Calculated properties

Compound  Space group  Case  Theory  Remark  Calculated bandgap [eV]  measured
Mg4SSe2Te  R3m, #160  -  r²SCAN  -  2.09  -
WO3  P2_1/c, #14  +1.2% [001]/[010] shear strain  PBEsol  doubtful: two programs disagree under PBEsol  1.68  unstrained WO3 (phase not stated): band gap 2.8 eV (orthorhombic)
Sr2Pb4Te5S  C2/m, #12  -  optB88-vdW  -  1.29  -
Y2ZnTiO6  R-3  -  B1WC  -  4.72  -
Fe6BGe2  P-62m, #189  -  HISS  doubtful: the cell isn't fully relaxed  0.00  -
alpha-PbO2-type GeO2  Pbcn, #60  -  WC  -  2.12  GeO2 (rutile, P42/mnm): band gap 4.6 eV (single crystal, spectroscopic ellipsometry)
LiYPdPb  F-43m, #216  in the LiYPdSn lattice  PBE0  -  1.09  -
Sn7Ge3PbSi  P3m1  -  optPBE-vdW  -  0.00  -